Relaxed structures from a DFT study of Ir on Sc's site in Sc2O3 (Ia-3)

They can include metastable forms and reference structures, such as a clean host or a free molecule. Learned potentials proposed many of the starting structures, and made any amorphous part.

A periodic cell (IrO48Sc31, charge -2), relaxed in DD-RSH-CAM with forces of up to 0.13 eV/Å left:
80
Lattice="0 0 -9.8336 0 9.8336 0 9.8336 0 0" pbc="T T T"
Sc 4.919 0.007 -9.824
Sc 7.378 2.132 -9.818
O 3.517 1.302 -8.878
O 6.274 3.633 -8.881
O 1.386 6.185 -8.897
O 8.451 8.599 -8.888
O 0.95 3.53 -8.541
O 8.541 5.877 -8.465
O 5.887 6.313 -8.537
O 4.011 8.469 -8.517
O 1.332 8.851 -8.503
O 6.142 0.928 -8.441
O 3.619 3.969 -8.45
O 8.55 1.746 -8.298
Sc 0 7.425 -7.779
Sc 4.903 2.455 -7.72
Sc 2.791 0 -7.401
Sc 7.738 0.082 -7.402
Sc 2.098 4.913 -7.386
Sc 7.023 4.914 -7.381
Sc 9.806 2.48 -7.004
Sc 4.927 7.394 -7.025
O 1.282 0.945 -6.321
O 8.514 4.001 -6.271
O 3.621 5.855 -6.304
O 0.929 6.305 -6.254
O 6.214 8.909 -6.294
O 3.957 1.386 -6.202
O 5.845 3.539 -6.203
O 8.875 8.466 -6.244
O 1.39 3.631 -5.857
O 6.29 6.212 -5.857
O 3.538 8.53 -5.869
O 8.444 1.3 -5.767
Sc 9.819 0.002 -4.925
Sc 2.432 2.086 -4.895
Sc 7.368 2.811 -4.897
Sc 4.902 4.915 -4.905
Sc 9.824 4.91 -4.936
Sc 2.432 7.013 -4.94
Sc 7.378 7.742 -4.934
Sc 4.902 9.829 -4.911
O 1.323 8.53 -4.13
O 6.271 1.298 -3.966
O 3.522 3.618 -3.961
O 8.437 6.193 -3.995
O 0.926 1.357 -3.632
O 8.885 3.519 -3.613
O 1.297 5.776 -3.635
O 3.968 6.305 -3.611
O 5.857 8.446 -3.624
O 3.588 0.906 -3.536
O 6.194 3.971 -3.52
O 8.521 8.883 -3.547
Sc 4.88 2.435 -2.801
Sc 0.012 7.343 -2.833
Sc 7.735 4.908 -2.459
Sc 2.789 4.982 -2.432
Sc 2.076 9.679 -2.422
Sc 7.045 9.831 -2.439
Sc 0.014 2.403 -2.095
Sc 4.928 7.387 -2.088
O 1.56 7.737 -1.746
O 8.533 0.98 -1.387
O 1.297 3.973 -1.376
O 6.244 5.869 -1.385
O 3.706 8.953 -1.36
O 5.851 1.381 -1.303
O 3.962 3.536 -1.293
O 8.895 6.288 -1.307
O 1.458 1.26 -1.026
O 8.453 3.635 -0.947
O 3.639 6.194 -0.895
O 6.319 8.542 -0.947
Ir 0.074 9.784 -0.117
Sc 2.445 2.785 -0.004
Sc 0.005 4.912 -0.005
Sc 4.94 4.913 0.001
Sc 7.419 7.063 -0.018
Sc 2.457 7.694 -0.026

A periodic cell (IrO48Sc31, charge -3, net moment 1 μB), relaxed in DD-RSH-CAM with forces of up to 0.11 eV/Å left:
80
Lattice="0 0 -9.8336 0 9.8336 0 9.8336 0 0" pbc="T T T"
Sc 7.388 2.135 -9.82
Sc 0.01 4.915 -9.828
Sc 4.955 4.937 -9.832
Sc 2.499 7.687 -9.718
O 3.522 1.315 -8.859
O 6.297 3.629 -8.887
O 1.404 6.144 -8.867
O 8.276 8.433 -8.685
O 6.166 0.948 -8.45
O 0.972 3.515 -8.531
O 8.544 5.804 -8.468
O 5.869 6.294 -8.529
O 4.067 8.48 -8.507
O 8.692 1.594 -8.428
O 3.661 4.003 -8.423
O 1.442 8.683 -8.24
Sc 4.915 2.453 -7.72
Sc 9.823 7.417 -7.729
Sc 7.745 0.04 -7.419
Sc 2.103 4.908 -7.365
Sc 7.035 4.917 -7.389
Sc 2.807 9.82 -7.367
Sc 9.81 2.466 -7.033
Sc 4.948 7.393 -7.014
O 1.303 0.971 -6.331
O 8.531 3.999 -6.267
O 3.624 5.867 -6.289
O 6.216 8.909 -6.287
O 3.993 1.396 -6.196
O 5.867 3.533 -6.201
O 0.931 6.287 -6.203
O 8.923 8.469 -6.206
O 6.295 6.201 -5.867
O 8.463 1.323 -5.811
O 1.389 3.64 -5.845
O 3.554 8.534 -5.835
Sc 7.382 7.75 -4.965
Sc 4.917 0.006 -4.903
Sc 9.829 0.021 -4.935
Sc 2.453 2.106 -4.923
Sc 7.393 2.812 -4.884
Sc 0.006 4.934 -4.898
Sc 4.919 4.917 -4.909
Sc 2.425 7.03 -4.917
O 6.276 1.307 -3.979
O 3.533 3.63 -3.967
O 8.429 6.224 -3.974
O 1.341 8.535 -4.008
O 0.943 1.429 -3.705
O 8.436 8.941 -3.717
O 3.615 0.929 -3.556
O 8.915 3.557 -3.604
O 1.311 5.848 -3.559
O 3.973 6.306 -3.619
O 5.83 8.435 -3.62
O 6.211 3.973 -3.528
Sc 4.898 2.434 -2.804
Sc 9.747 7.452 -2.795
Sc 7.749 4.905 -2.437
Sc 2.816 4.96 -2.444
Sc 2.08 9.803 -2.415
Sc 7.035 9.771 -2.441
Sc 0.109 2.453 -2.108
Sc 4.904 7.388 -2.083
O 8.426 1.158 -1.568
O 1.317 4.07 -1.365
O 6.221 5.865 -1.395
O 3.641 8.896 -1.353
O 5.814 1.371 -1.298
O 4.02 3.586 -1.3
O 8.889 6.236 -1.306
O 1.169 8.094 -1.297
O 1.729 1.511 -1.198
Ir 9.548 9.438 -1.069
O 8.476 3.639 -0.923
O 3.578 6.212 -0.908
O 6.241 8.53 -0.931
Sc 4.901 0.024 -0.001
Sc 2.499 2.85 -0.008
Sc 7.437 7.081 -0.026

A periodic cell (IrO48Sc31, charge -4), relaxed in DD-RSH-CAM with forces of up to 0.19 eV/Å left:
80
Lattice="0 0 -9.8336 0 9.8336 0 9.8336 0 0" pbc="T T T"
Sc 7.381 2.133 -9.807
Sc 4.954 4.942 -9.832
Sc 2.486 7.688 -9.721
O 6.284 3.636 -8.878
O 1.401 6.139 -8.871
O 3.52 1.318 -8.848
O 8.23 8.432 -8.659
O 0.97 3.514 -8.53
O 8.544 5.804 -8.473
O 5.865 6.293 -8.531
O 4.074 8.484 -8.501
O 6.159 0.954 -8.44
O 8.688 1.606 -8.409
O 3.655 4.003 -8.423
O 1.463 8.667 -8.202
Sc 4.911 2.456 -7.716
Sc 9.815 7.429 -7.745
Sc 7.741 0.046 -7.413
Sc 2.095 4.912 -7.369
Sc 7.034 4.919 -7.396
Sc 2.82 9.817 -7.357
Sc 9.812 2.469 -7.025
Sc 4.95 7.396 -7.018
O 1.311 0.979 -6.34
O 8.529 4.006 -6.264
O 3.622 5.866 -6.294
O 6.219 8.91 -6.284
O 4.006 1.392 -6.192
O 5.865 3.536 -6.197
O 0.919 6.282 -6.212
O 8.936 8.476 -6.218
O 6.292 6.197 -5.875
O 8.47 1.332 -5.802
O 1.393 3.647 -5.849
O 3.569 8.529 -5.827
Sc 7.387 7.745 -4.977
Sc 0.001 0.026 -4.929
Sc 4.93 0.003 -4.883
Sc 2.466 2.114 -4.926
Sc 7.393 2.813 -4.875
Sc 0.006 4.936 -4.884
Sc 4.919 4.917 -4.904
Sc 2.417 7.02 -4.925
O 1.348 8.53 -4.051
O 6.281 1.312 -3.975
O 3.537 3.634 -3.969
O 8.426 6.225 -3.978
O 8.408 8.956 -3.779
O 0.964 1.458 -3.735
O 3.62 0.929 -3.559
O 8.907 3.549 -3.599
O 1.323 5.831 -3.573
O 3.973 6.305 -3.618
O 5.832 8.424 -3.616
O 6.209 3.978 -3.524
Sc 4.899 2.42 -2.801
Sc 9.731 7.508 -2.771
Sc 7.759 4.902 -2.432
Sc 2.807 4.957 -2.441
Sc 7.101 9.746 -2.409
Sc 2.049 9.771 -2.415
Sc 0.093 2.364 -2.101
Sc 4.907 7.393 -2.081
O 8.355 1.217 -1.52
O 1.317 4.048 -1.365
O 6.223 5.866 -1.395
O 3.651 8.894 -1.352
O 5.778 1.375 -1.285
O 4.017 3.588 -1.301
O 8.895 6.231 -1.311
O 1.22 8.043 -1.324
O 1.732 1.482 -1.172
Ir 9.588 9.476 -1.18
O 8.461 3.659 -0.905
O 3.58 6.208 -0.906
O 6.237 8.528 -0.922
Sc 4.896 0.025 -0.006
Sc 2.493 2.848 -0.013
Sc 0.009 4.91 -0.008
Sc 7.458 7.101 -0.045
